First-principles data

Al$_4$ZrTa [No. 216]
functional: DFT (LDA)
optical reflectivity at a wavelength of 589 nm: 53.46 %
optical constant n at 589 nm: 4.035
imaginary part of the refractive index at 589 nm: 3.054
optical constant n at 193 nm: 1.293
imaginary part of the refractive index at 193 nm: 2.708

RuV$_7$ [No. 139]
functional: rSCAN
optical reflectivity at a wavelength of 589 nm: 61.98 %
optical constant n at 589 nm: 3.631
imaginary part of the refractive index at 589 nm: 4.093
optical constant n at 193 nm: 0.727
imaginary part of the refractive index at 193 nm: 2.410

CuPt$_6$Zr [No. 123], at 4 GPa
functional: DFT-r2SCAN
optical reflectivity at a wavelength of 589 nm: 58.87 %
optical constant n at 589 nm: 4.448
imaginary part of the refractive index at 589 nm: 3.684
optical constant n at 193 nm: 1.303
imaginary part of the refractive index at 193 nm: 1.888

InAlW$_2$O$_8$ [No. 8]
functional: DFT-PBEsol
remark: doubtful: two programs disagree under PBEsol
optical reflectivity at a wavelength of 589 nm: 21.67 %

ordered Sc$_{0.2}$Al$_{0.8}$N [No. 71]
functional: M11
optical reflectivity at a wavelength of 589 nm: 9.896 %
optical constant n at 589 nm: 1.918
imaginary part of the refractive index at 589 nm: 0.000
optical constant n at 193 nm: 2.043
imaginary part of the refractive index at 193 nm: 0.000
lab value: Sc0.2Al0.8N (wurtzite, P63mc): refractive index = 2.124 (film, at 1550 nm, in the basal plane, prism coupling)

Sc2Ti3N4 [P-3m1], on the lattice of Sc2Zr3N4
functional: DFT-r2SCAN
optical reflectivity at a wavelength of 589 nm: 32.89 %
optical constant n at 589 nm: 2.460
imaginary part of the refractive index at 589 nm: 1.640
optical constant n at 193 nm: 2.193
imaginary part of the refractive index at 193 nm: 1.857

CoLiN [No. 31], +1.5% biaxial strain in the (010) plane
functional: DFT-PBEsol
optical reflectivity at a wavelength of 589 nm: 55.99 %
optical constant n at 589 nm: 3.140
imaginary part of the refractive index at 589 nm: 3.377
optical constant n at 193 nm: 1.621
imaginary part of the refractive index at 193 nm: 1.597

Fe6CoNi [P-6m2]
functional: DFT-PBEsol
optical reflectivity at a wavelength of 589 nm: 74.86 %
optical constant n at 589 nm: 3.719
imaginary part of the refractive index at 589 nm: 6.074
optical constant n at 193 nm: 1.449
imaginary part of the refractive index at 193 nm: 2.390